Computed values

We ran r²SCAN on L10 PtCo [No. 123] (uniaxially strained by -2.4% along [110]) and found that its cell parameter a is 2.684 angstrom, its unit cell dimension c is 3.733 angstrom, its mass density is 15.71 g/cm3, its nearest-neighbor distance averaged over all atoms is 2.625 angstrom, its smallest first-neighbour distance of cobalt is 2.625 angstrom and its longest Co–X distance (X = first-shell neighbor) is 2.699 angstrom. In experiments on unstrained PtCo (P4/mmm), a = 2.691, c = 3.684 Å (diffraction). In experiments on unstrained PtCo (phase not stated), the density is 15.74 g/cm³ (annealed, partially ordered).
We ran GGA-PBEsol on In2ScYN4 [No. 160] (uniaxially strained by -3% along [0001]) and found that its atomic volume is 12 Å³ per atom.
When Ba3PbTa2O9 [P-3m1] is calculated with MACE-MPA-0 (machine-learned potential), the incompressibility is 110 GPa.
When AlCuPdIr [No. 216] is calculated with SOGGA11, the frequency of the lowest Γ-point optical mode (negative values denote imaginary frequencies) is 140.5 cm⁻¹.
We ran WC on FeYSr2O6 [No. 225] (remark: not the ground state) and found that its largest single-site spin moment (m_max) is 2.338 Bohr magnetons.
When SrHOCl [P63mc] is calculated with DFT-LDA, the average ε∞ is 2.843, the static refractive index n(0) averaged over directions is 1.686 and the optical birefringence (extraordinary minus ordinary) is -0.026.
We ran SevenNet-0 (machine-learned potential) on ZnSrO2 [No. 166] (+2.4% biaxial strain in (0001), no Poisson relaxation) and found that its total energy per atom referenced to zero strain is 6.423 meV/atom and its mean in-plane stress σ∥ (positive = tensile) is 2.086 GPa.
When Zr2CdN [No. 160] is calculated with r²SCAN, the phonon resistivity ρph perpendicular to c at room temperature is 27.06 μΩ cm, the c-axis resistivity due to electron-phonon scattering at room temperature is 46.91 μΩ cm, the electron-phonon coupling constant λ is 0.387 and the electron MFP at room temperature is 5.780 nm.
We ran r²SCAN on zinc-blende AlP [F-43m] and found that its calculated energy gap is 1.9 eV. In the lab, it shows a band gap of 2.45 eV (300 K).
We ran GGA-PBEsol on SnCu2La2 [No. 71] and found that its formation energy from the elements is -0.4 eV atom⁻¹.
When RhAsSe [No. 198] is calculated with DD-RSH-CAM, the calculated energy gap is 1.4 eV.
When RuNiSn4 [R-3m] is calculated with r²SCAN (remark: without LO-TO splitting), the highest phonon wavenumber at q = 0 (without LO–TO splitting) is 181 cm⁻¹.
When Ta2LuGe2 [No. 139] is calculated with MACE-MPA-0 (machine-learned potential), the elastic stiffness c11 is 152.5 GPa, the elastic stiffness c12 is 173.9 GPa, the elastic stiffness c13 is 101.8 GPa, the elastic stiffness c33 is 239.5 GPa and the elastic stiffness c44 is 62.74 GPa.
We ran DSH on AlPTe3Se [No. 1] and found that its calculated energy gap is 1.1 eV.
When La3KCs2Te6 [No. 12] is calculated with GGA-PBEsol, the harmonic average of the effective mass of holes over crystal directions is 0.472 m0, the GH is 14.26 GPa, the Hill-averaged Young's modulus is 36.30 GPa, the νH is 0.273 and the longitudinal acoustic velocity (polycrystalline average) is 3.000 km/s.
When CaC2N2Se2 [No. 15] is calculated with MACE-MPA-0+D3(BJ) (machine-learned potential), the formation energy from the elements is -0.4 eV atom⁻¹.
When TlNa2KBr3Cl [No. 6] is calculated with HSE, the calculated energy gap is 4.4 eV.
When Ag5Y [No. 216] is calculated with BLYP, the incompressibility is 74 GPa.
We ran GGA-PBEsol on AgRe3 [No. 65] (remark: without LO-TO splitting) and found that its highest phonon wavenumber at q = 0 (without LO–TO splitting) is 189 cm⁻¹.
When Zn2Cd2STe2Se [No. 6] is calculated with AK13, the harmonic average of the effective mass of holes over crystal directions is 0.383 m0.
We ran r²SCAN on AgCdSeF [P4/nmm] (on the lattice of AgPbSeF) and found that its DOS near EF (about ±0.2 eV) is 0.152 states/eV per atom.
When TlS3Cl [No. 160] is calculated with DFT-LDA, the calculated direct band gap is 1.479 eV.
When Al2ScYN4 [No. 160] (-2.4% isotropic strain within the (10-10) plane) is calculated with GGA-PBEsol (remark: doubtful: the gap is so narrow that the bands may be crossed or inverted), the calculated energy gap is 0.1 eV.
When Ag2GeSSe2 [Imm2] is calculated with GGA-PBEsol, the DOS near EF (about ±0.2 eV) is 0.229 states/eV per atom, the GH is 13.11 GPa, the Hill-averaged Young's modulus is 36.45 GPa, the νH is 0.390, the longitudinal acoustic velocity (polycrystalline average) is 3.611 km/s and the transverse sound velocity vt of the polycrystalline aggregate is 1.532 km/s.
We ran SevenNet-0 (machine-learned potential) on FeMn4 [I4/m] (on the lattice of FeNi4) and found that its frequency of the lowest Γ-point optical mode (negative values denote imaginary frequencies) is 148.7 cm⁻¹.
We ran r²SCAN on Rh2HfSc [No. 225] and found that its atomic volume is 17 Å³ per atom.
We ran GFN1-xTB (tight binding) on wurtzite Si0.5Ge0.5 and found that its relative energy vs. the sphalerite-type polymorph is 12.49 meV/atom.
We ran evGW0@r2SCAN on NaLiZnSe2 [Cm] and found that its calculated energy gap is 3.0 eV.
We ran GFN1-xTB (tight binding) on SnW4S3Se7 [P3m1] and found that its frequency of the lowest Γ-point optical mode (negative values denote imaginary frequencies) is 15.15 cm⁻¹.
When CoW2Ta3 [No. 123] is calculated with HSE, the elastic stiffness c33 is 429.4 GPa, the elastic stiffness c44 is 58.57 GPa, the νH is 0.356, the longitudinal acoustic velocity (polycrystalline average) is 4.599 km/s, the transverse sound velocity vt of the polycrystalline aggregate is 2.176 km/s and the θD^el is 289.7 K.
When BaAgI2Br [C2] is calculated with HISS (remark: doubtful: it includes the strain energy of another functional's geometry), the energy of mixing ΔE_mix (reference states: BaAgI3 and BaAgBr3, both in space group C2/m) is 12.81 meV/atom.
When AlGaCu2Se3S [No. 1] is calculated with GGA-PBEsol, the atomic volume is 21 Å³ per atom.